zinc molybdate (ZnMoO$_4$) (space group P2$_1$/c) | PET-OMAD-S (machine-learned potential) (remark: without LO-TO splitting) | highest zone-center phonon frequency 988 cm⁻¹ [lab value: ZnMoO4 (P2/c): highest zone-centre phonon 878 cm⁻¹ (powder, FT-Raman)]
CuIn$_4$AlTe$_8$ (space group P$\bar{4}$2m) | DFT-PBEsol | lowest optical phonon at the zone centre (negative if imaginary) 33.11 cm⁻¹ | mean lattice thermal conductivity at 300 K 1.833 W/(m K) | lattice thermal conductivity across the c axis at 300 K 1.839 W/(m K) | mean lattice thermal conductivity at 300 K with a single isotope of each element 1.847 W/(m K)
CaPd2GeAs (space group Fmm2) | OFR2 | volume 18.5 Å³ per atom
HfTi$_2$N$_2$ (space group Immm) | DFT-r2SCAN | lowest optical phonon at the zone centre (negative if imaginary) 153.0 cm⁻¹